First-principles data

Within r2SCAN meta-GGA, Cu3GaTiSe4 (P-43m) is found to have a cell volume per atom of 22.8 Å^3/atom. Janus SnSeS (P3m1) was studied in r2SCAN+rVV10, where its crystal density equals 5.15 g cm⁻³, its formation energy with respect to competing phases equals 14 meV per atom and its E_coh equals 3.55 eV/atom. Within r2SCAN meta-GGA, SrIr2SnAs (P4/nmm) is found to have a rigidity modulus of 45 GPa and a Young's modulus E of 121 GPa. Within r2SCAN meta-GGA, NiPt(CN)6 (Fm-3m) is found to have a calculated direct gap E_g^dir of 3.76 eV. AgMn2O4 (P2/m) (transition: Curie) was studied in PBE+U linear response, Monte Carlo, where its Curie point from linear-response theory equals 119 K. Re3Be2Si4 (C2) was studied in r2SCAN meta-GGA, where its cell volume per atom equals 12.1 Å^3/atom. Within r2SCAN meta-GGA, Tl4Ca3Mn2S7 (P3m1) is found to have a calculated direct gap E_g^dir of 1.09 eV. Within r2SCAN meta-GGA, Ba2ScSbO6 (Fm-3m) is found to have a crystal density of 6.42 g cm⁻³, a formation energy with respect to competing phases of -139 meV per atom and an E_coh of 5.72 eV/atom. In experiments on Ba2ScSbO6 (tetragonal), the density is 6.54 g/cm³. BaSrAl4O8 (Imm2) was studied in r2SCAN meta-GGA, where its cell volume per atom equals 13.8 Å^3/atom. VO2 (Pmn2_1) was studied in PBE+U (remark: the magnetic order is undecided), where its highest magnetic moment on any atom equals 0.83 μ_B, its μ_0M_s equals 0.38 T and its lowest energy among non-FM spin configurations, referenced to FM equals 0.0 meV per magnetic atom. Within DD-r2SCANH with spin-orbit coupling, Au4I3Cl (Pmm2) is found to have a calculated E_g of 2.21 eV. Within r2SCAN meta-GGA, Li2MnH4 (I4/mmm) is found to have a highest magnetic moment on any atom of 3.49 μ_B, a μ_0M_s of 0.00 T and a lowest energy among non-FM spin configurations, referenced to FM of -198.9 meV per magnetic atom. TaVO4 (Pnc2) was studied in r2SCAN+rVV10, where its cell volume per atom equals 10.8 Å^3/atom. gamma-CuBr (F-43m) was studied in HSEsol, where its net magnetic moment μ equals 0.00 Bohr magnetons per atom. Within r2SCAN+rVV10, LaI2 (R-3m) is found to have a cell volume per atom of 40.1 Å^3/atom. In experiments on LaI2 (I4/mmm), the volume is 35.81 Å³/atom (diffraction). Gd2Cu10P7 (R-3m) was studied in r2SCAN meta-GGA, where its heat of formation equals -0.43 eV/atom. HfTiAs (Pnma) was studied in r2SCAN meta-GGA, where its calculated E_g equals 0.00 eV. Li3AgS2 (P42/mcm) was studied in HSE06 hybrid DFT, where its calculated E_g equals 3.15 eV. Na3Fe(PO4)2 (C2/c) was studied in r2SCAN+U, where its calculated E_g equals 2.72 eV. Y3Mn3ZnGa2 (P-62m) was studied in r2SCAN meta-GGA, where its cell volume per atom equals 20.6 Å^3/atom. tetragonal ZrO2 was studied in r2SCANh, where its heat of formation equals -3.75 eV/atom. Measurements on ZrO2 (phase not stated) find a formation enthalpy of -1086 kJ/mol (298 K, nonstoichiometric compound). Within r2SCAN meta-GGA, Al7O3N5 (R3m) is found to have a crystal density of 3.41 g cm⁻³, a formation energy with respect to competing phases of 83 meV per atom and an E_coh of 5.95 eV/atom. In experiments on Al7O3N5 (21R, R-3m), the density is 3.316 g/cm³ (calculated from lattice parameters). CsBaUZrO6 (P-42_1m) was studied in r2SCAN meta-GGA, where its cell volume per atom equals 15.9 Å^3/atom. Within DFT (PBE), ScCo3B (Pm-3m) is found to have a net magnetic moment μ of 0.20 Bohr magnetons per atom. W2Re4B3 (Ibam) was studied in r2SCAN meta-GGA, where its cell volume per atom equals 11.7 Å^3/atom. LuInIr2S6 (R3) was studied in r2SCAN meta-GGA, where its heat of formation equals -0.91 eV/atom. Lu5IrTl2 (I4/mcm) was studied in r2SCAN meta-GGA, where its heat of formation equals -0.55 eV/atom. Co2FeSe4 (C2/m) was studied in r2SCAN+rVV10, where its net magnetic moment μ equals 0.00 Bohr magnetons per atom. K2CdGe (Cmcm) was studied in r2SCAN meta-GGA, where its cell volume per atom equals 33.6 Å^3/atom. Within r2SCAN meta-GGA, CsFeGeO4 (Cc) is found to have a heat of formation of -1.85 eV/atom. Y2URu2 (Pbam) was studied in r2SCAN meta-GGA, where its heat of formation equals -0.40 eV/atom. Within r2SCANh, calcite-type FeBO3 (R-3c) is found to have a r²SCANh bandgap E_g of 3.11 eV and a r²SCANh direct–fundamental gap difference of 0.00 eV.